{"formula": "SnSi5", "sg": "I-4m2", "xc": "DFT (PBEsol)", "Debye temperature from elastic constants [K]": 464.3}
{"formula": "CaMg2VO4", "sg": "Cmmm", "xc": "r2SCAN-L", "remark": "not the ground state", "highest spin moment of any atom [Bohr magnetons]": 2.560}
{"formula": "Zr3Mg", "sg": "Pmmm", "xc": "HISS", "average DOS within approximately ±0.2 eV of the Fermi level [states/eV per atom]": 0.559}
{"formula": "Cu2NiZrO4", "sg": "P2/m", "xc": "DFT (PBEsol)", "isotropic aggregate V_S [km s⁻¹]": 2.591, "Debye temperature from elastic constants [K]": 380.1}
{"formula": "CsTlSe", "sg": "P4/nmm", "xc": "DFT (r2SCAN)", "theoretical E_g (direct) [eV]": 1.354}
{"formula": "Al2SSe2", "sg": "Imm2", "xc": "MN12-SX", "theoretical VBM–CBM gap [eV]": 3.33}
{"formula": "Pd3HfSe5", "sg": "R3", "xc": "DFT (r2SCAN)", "cell volume per atom [Å³/atom]": 19.9}
{"formula": "B2 RhGa", "xc": "AM05", "average DOS within approximately ±0.2 eV of the Fermi level [states/eV per atom]": 0.417, "average band velocity magnitude at E_F [10⁵ m/s]": 4.733}
{"formula": "Ba2LaAsO6", "sg": "Fm-3m", "xc": "PET-OMat-S (machine-learned potential)", "shear modulus (VRH average) [GPa]": 59.31, "VRH-averaged elastic modulus E [GPa]": 153.7, "elastic stiffness constant C11 [GPa]": 230.7, "elastic stiffness constant C12 [GPa]": 72.41, "elastic stiffness constant C44 [GPa]": 48.82, "Poisson's ratio (Voigt–Reuss–Hill average)": 0.295}
{"formula": "Sn6GeSi3", "sg": "R3m", "xc": "DFT (r2SCAN)", "theoretical VBM–CBM gap [eV]": 0.00}
{"formula": "InSb3Se3Te3", "sg": "Pm", "xc": "rVV10", "lowest zone-center optical phonon frequency (negative if imaginary) [cm-1]": 37.40}
{"formula": "BaOCl", "sg": "C2/m", "xc": "r2SCAN+D3(BJ)", "remark": "doubtful", "average electron effective mass [m_0]": 1.21}
{"formula": "ordered Cs0.25Rb0.5Li0.25F", "sg": "Imm2", "xc": "DFT (PBEsol)", "ε(0)": 8.6}
{"formula": "δ′-niobium(III) nitride", "sg": "P6_3/mmc", "case": "uniaxial strain ε = +1.5% along [1-100]", "expt.": "unstrained NbN (Fm-3m): band gap = 0 eV (a metal, no gap)", "xc": "hybrid DFT (HSE06)", "theoretical VBM–CBM gap [eV]": 0.00}
{"formula": "Sc3RhGa2", "sg": "P4/mmm", "xc": "DFT (PBEsol)", "bulk modulus [GPa]": 102}
{"formula": "Ca2RuN2", "sg": "I4/mmm", "xc": "DFT (r2SCAN)", "ρ [g/cm3]": 4.338, "mean nearest-neighbour distance [Å]": 2.092, "lattice parameter along the a axis [Å]": 3.617, "lattice constant c [Å]": 12.24, "mean Ca-site bond distance (CN = 5) [Å]": 2.543}